First-principles data

MS2 predicts that ZrCr2SiC4 [#156] (remark: doubtful: it includes the strain energy of another functional's geometry) has a formation energy of 0.25 eV per atom. rVV10 gives C11H24Cl6Ga2Te2 [#2] (at a pressure of 1 GPa) (remark: doubtful) an effective mass of electrons of 2.12 mₑ. r2SCAN+SOC predicts that RaSrSTe [#11] (Pm atomic arrangement with 50% mixed pairs) (remark: doubtful: it includes the strain energy of another functional's geometry) has an energy relative to the R3m ordering of -2.764 meV/atom. r2SCAN predicts that Rh3Co4Pt [#25] has an average volume per atom of 12.8 Å³ per atom. rVV10 predicts that C7H3F2N [#11] (at a pressure of 4 GPa) (remark: doubtful) has a mh* (harmonic average over directions) of 2.254 mₑ. PBEsol gives MgZr3Ir2NiGa2 [Amm2] a formation energy of -0.70 eV per atom. PBEsol gives FeSnPb [#46] (same cell size and shape as RuSnPb) an avg. NN distance rNN of 2.791 angstrom and an average Fe-site bond length (10 nearest neighbors) of 2.832 angstrom. PET-OMAD-S (machine-learned potential) predicts that Hf5MoC6 [#12] has an incompressibility of 246 GPa. PET-OMat-S (machine-learned potential) gives HfV2In [P4/mmm] (on the lattice of HfZr2In) an elastic stiffness coefficient c11 of 28.01 GPa, an elastic stiffness coefficient c12 of 11.77 GPa, an elastic stiffness coefficient c13 of 19.12 GPa, an elastic stiffness coefficient c33 of 18.79 GPa and an elastic stiffness coefficient c44 of 24.92 GPa. rev-vdW-DF2 predicts that W2MoReSe8 [Imm2] (+3% biaxial strain in the (010) plane, other dimensions held) has an average DOS within approximately ±0.4 eV of the Fermi level of 0.281 states/eV per atom, a ΔE vs. the undeformed cell of 19.88 meV/atom and an average in-plane stress (tensile positive) of 4.736 GPa. r2SCAN gives MnSiN2 [R-3m] (remark: not the ground state) an average volume per atom of 10.1 Å³ per atom. Experimentally, MnSiN2 (Pna21) has a volume of 10.89 Å³/atom (diffraction). r2SCAN gives UAgP2 [#139] an average DOS within approximately ±0.2 eV of the Fermi level of 0.785 states/eV per atom, a spin polarisation of the electronic states near the Fermi level of 73.86 % and a maximum local spin moment of 1.927 μ_B.